DFT results

| Formula | Symmetry | Case | Theory | Remark | Result | experiment |
|---|---|---|---|---|---|---|
| In2BP2As | P3m1 | - | PBEsol+D3(BJ) | - | D(E) averaged from about 0.2 eV below to about 0.2 eV above E_F 0.064 states/eV per atom | - |
| trigonal ordered Ge0.75Si0.25 | #156 | +1.5% biaxial strain in the (0001) plane, other dimensions held | rSCAN | - | strain-induced change in total energy 6.154 meV/atom; mean in-plane normal stress in the tension-positive convention 2.895 GPa | - |
| ZrNi2Cu5Al5 | Imm2 | - | DFT-PBE | - | ΔE_f -0.36 eV/atom | - |
| trigonal Al3N2P | #156 | - | PET-OMat-S (machine-learned potential) | - | volume per atom 13.4 Å3/atom | - |
| Ti2GeO | Cmmm | - | PBE+U | - | volume per atom 14.7 Å3/atom | - |
| Li3LaPSb | P3m1 | - | DFT-HSE06 | - | calculated minimum direct band gap 1.404 eV | - |
| rock-salt MgS | #225 | - | DFT-PBE | - | directional harmonic mean hole mass ⟨1/m_h*⟩⁻¹ 0.496 m_0 | - |
| tetragonal ordered Li3OCl0.5Br0.5 | #123 | +3.6% uniaxial strain along [001], other dimensions held | PBEsol+D3(BJ) | - | strain-induced change in total energy 4.665 meV/atom; tension-positive uniaxial stress 3.400 GPa | - |
| tetragonal Ag4HfS4 | #121 | on the lattice of Au4HfS4 | DFT-PBEsol | - | calculated minimum direct band gap 1.381 eV | - |
| rhombohedral SrAl2SnO6 | #155 | - | MACE-MPA-0 (machine-learned potential) | without LO-TO splitting | highest optical phonon frequency at Γ 752 cm-1 | - |
| tetragonal CaSnO2S | #123 | on the lattice of CaTiO2S | DFT-PBE | - | Voigt–Reuss–Hill shear modulus 72.99 GPa; Hill Young's modulus E_H 192.0 GPa; elastic tensor component C11 423.4 GPa; elastic tensor component C12 140.8 GPa; elastic tensor component C13 71.54 GPa | - |
| tetragonal Mn2Ag3Ni3 | #115 | - | DFT-PBE | - | magnetic moment per atom 1.17 Bohr magnetons per atom | - |
| LaSc2F9 | Cmmm | - | DFT-PBEsol | - | lowest ω_opt(Γ) (< 0 if imaginary) -159.4 cm-1; ε_∞ (isotropic average) 2.166; directionally averaged long-wavelength refractive index 1.472 | - |
| CuAu-ordered GaP0.5As0.5 | #115 | -1.6% biaxial strain in the (001) plane | PBE+D3 | - | volume per atom 21.6 Å3/atom | - |
| HfSi | Cmmm | - | TPSS | - | volume per atom 17.2 Å3/atom | HfSi (Pnma): volume 16.97 Å³/atom (diffraction) |
| ordered GeS0.5Se0.5 | - | free-standing 2D crystal, -1.2% biaxial strain in its plane | revTPSS | - | calculated minimum direct band gap 1.499 eV | - |
| CoNiB2 | P4/mmm | - | DFT-PBE | - | ΔE_f 0.01 eV/atom | - |
| BaSrW2O8 | I-4 | - | LAK | - | directional harmonic mean hole mass ⟨1/m_h*⟩⁻¹ 2.748 m_0 | - |
| triclinic Li3AlAs2Mo2O14 | #2 | -2.4% uniaxial strain along [001] | r2SCAN+rVV10 | - | calculated minimum direct band gap 3.184 eV | - |
| NaTiSi2O6 | C2/c | -0.75% uniaxial strain along [100] | DFT-PBE | - | magnetic moment per atom 0.10 Bohr magnetons per atom | - |
| hexagonal ZrRuP | - | - | DFT-PBEsol | - | ΔE_f -1.20 eV/atom | - |
| rhombohedral CdPbSe2 | #166 | - | DFT-PBEsol | - | elastic tensor component C33 86.45 GPa; elastic tensor component C44 30.33 GPa; Hill-averaged Poisson ratio 0.325; longitudinal wave velocity of the polycrystalline aggregate 3.487 km s⁻¹; transverse elastic wave velocity in the polycrystal 1.777 km s⁻¹; θ_D^el 202.0 K | - |
| CuPt-ordered Ga0.5Al0.5As | - | +2.4% uniaxial strain along [0001] | GFN1-xTB (tight binding) | - | strain-induced change in total energy 3.796 meV/atom; tension-positive uniaxial stress 2.211 GPa | - |
| PbZn2PBi | P4mm | - | SCAN | - | calculated band gap 0.00 eV | - |